Computed values

When Pb31MnSe32 (Pm-3m) is calculated with r²SCAN+rVV10, the calculated band gap E_g is 0.56 eV.
When MnTaO4 (I41md, tetragonal) is calculated with HSE06, the calculated band gap E_g is 2.66 eV.
We ran r²SCAN on C6H8N4 (Pna21, orthorhombic) and found that its calculated band gap E_g is 1.54 eV.
When CuNbO3 (R-3) is calculated with r²SCAN, the calculated band gap E_g is 1.31 eV. In the lab, CuNbO3 (C2/m) shows a band gap of 1.89 eV (powder, diffuse reflectance).
When orthorhombic potassium rhodanide is calculated with HSE06, the calculated band gap E_g is 5.25 eV.
We ran r²SCAN+rVV10 on Ba2RhCu (P63/mmc, hexagonal) and found that its calculated band gap E_g is 0.00 eV.
When Ce3Ni6Si2 (Im-3m, cubic) is calculated with r²SCAN, the calculated band gap E_g is 0.00 eV.
When SrTiV2O8 (C2/m, monoclinic) is calculated with r²SCAN, the calculated band gap E_g is 2.71 eV.
When Ba16Cu15InO24 (Cm, monoclinic) is calculated with r²SCANh, the calculated band gap E_g is 1.66 eV.
We ran HSE06 on SnV16Si7O56 (R-3, rhombohedral) and found that its calculated band gap E_g is 3.83 eV.
When KNa3Al4S6 (C2/m, monoclinic) is calculated with evGW0, the calculated band gap E_g is 3.98 eV.
We ran G0W0 with spin-orbit coupling on BaIn2O4 (P21/c, monoclinic) and found that its calculated band gap E_g is 3.09 eV. In the lab, it shows a band gap of 2.8 eV (monoclinic, powder, diffuse reflectance).
When Sr2La2O5 (Cmce, orthorhombic) is calculated with DD-r²SCANH with spin-orbit coupling, the calculated band gap E_g is 5.88 eV.
We ran HSE06 on lithium metaplumbate (C2/c, monoclinic) and found that its calculated band gap E_g is 2.29 eV.
We ran HSE06 on AgBrF5 (P-1, triclinic) and found that its calculated band gap E_g is 2.43 eV.
When Mg2CdZnS4 (I-42m, tetragonal) is calculated with G0W0 with spin-orbit coupling, the calculated band gap E_g is 4.10 eV.
We ran HSE06 on Hf11N12 (P-1, triclinic) and found that its calculated band gap E_g is 0.00 eV.
We ran DD-RSH-CAM with spin-orbit coupling on calcium zinc oxysulfide (P63mc, hexagonal) and found that its calculated band gap E_g is 4.94 eV. Experiment gives CaZnOS (P63mc) a band gap of 4.27 eV (powder, diffuse reflectance).
We ran DD-r²SCANH with spin-orbit coupling on PbHfO3 (I4/m) and found that its calculated band gap E_g is 4.22 eV. Experiment gives PbHfO3 (perovskite, Pbam) a band gap of 3.4 eV (optical measurement).
We ran r²SCAN+rVV10 on ZrCoIn (P-62m, hexagonal) and found that its calculated band gap E_g is 0.00 eV.
When Cu2ZnAlF7 (Imma, orthorhombic) is calculated with r²SCAN, the calculated band gap E_g is 0.67 eV.
When scheelite-type strontium chromate is calculated with HSE06, the calculated band gap E_g is 3.85 eV. In the lab, SrCrO4 (P21/c) shows an optical gap of 2.45 eV (taken as an indirect gap, at an unstated temperature, by optical absorption, on a single crystal).
When Y5Pt3 (P63/mcm, hexagonal) is calculated with r²SCAN+rVV10, the calculated band gap E_g is 0.00 eV.
We ran r²SCAN on LiSr2Fe2N3 (C2/c, monoclinic) and found that its calculated band gap E_g is 0.68 eV.